Simulation summary

DFT-PBE gives Tl6Sb5Bi in P-4m2 (-1% uniaxial strain along [100]) an average volume per atom of 39.7 Å^3/atom.
PET-OMat-S (machine-learned potential) predicts that Ni3Co4Fe in P-4m2 has an average volume per atom of 10.9 Å^3/atom.
AM05 gives Pt4GeSi3 in Cmc21 an average volume per atom of 15.1 Å^3/atom.
DFT-PBE gives GaInAs2 in Cm (Cm order with 61% unlike pairs) an average volume per atom of 26.6 Å^3/atom.
rev-vdW-DF2 predicts that Al3B5N8 in Pmm2 has an average volume per atom of 10.3 Å^3/atom.
GFN1-xTB (tight binding) predicts that SnGe in I-4m2 (-1% uniaxial strain along [110]) has an average volume per atom of 19.9 Å^3/atom.
SevenNet-l3i5 (machine-learned potential) predicts that V2CO in R-3m has an average volume per atom of 10.0 Å^3/atom.
DFT-PBEsol predicts that Al4CuRh in I422 has an average volume per atom of 15.0 Å^3/atom.
Experimentally, BAs (F-43m) has a volume of 13.63 Å³/atom (diffraction). GFN1-xTB (tight binding) gives wurtzite boron arsenide an average volume per atom of 13.1 Å^3/atom.
PET-OMat-S+D3(BJ) (machine-learned potential) gives GaScY6N8 in C2/m (+1% uniaxial strain along [001]) an average volume per atom of 13.5 Å^3/atom.
rev-vdW-DF2 predicts that Hf2SSe2Te in P3m1 has an average volume per atom of 25.4 Å^3/atom.
When Y (P63/mmc) is measured, the volume is 33.18 Å³/atom (diffraction). DFT-r2SCAN predicts that hexagonal close-packed yttrium has an average volume per atom of 33.5 Å^3/atom.
SevenNet-0 (machine-learned potential) predicts that La2ScGaO6 in P-6m2 has an average volume per atom of 14.9 Å^3/atom.
As measured, GaP (F-43m) has a volume of 20.24 Å³/atom (diffraction). DFT-PBEsol gives zinc-blende gallium phosphide in F-43m an average volume per atom of 20.1 Å^3/atom.
DFT (LDA) predicts that wurtzite beryllium telluride (+1.5% uniaxial strain along [11-20]) has an average volume per atom of 21.6 Å^3/atom.
DFT-PBEsol gives NiCo4Si10 in Immm (-0.8% biaxial strain in the (001) plane) an average volume per atom of 12.5 Å^3/atom.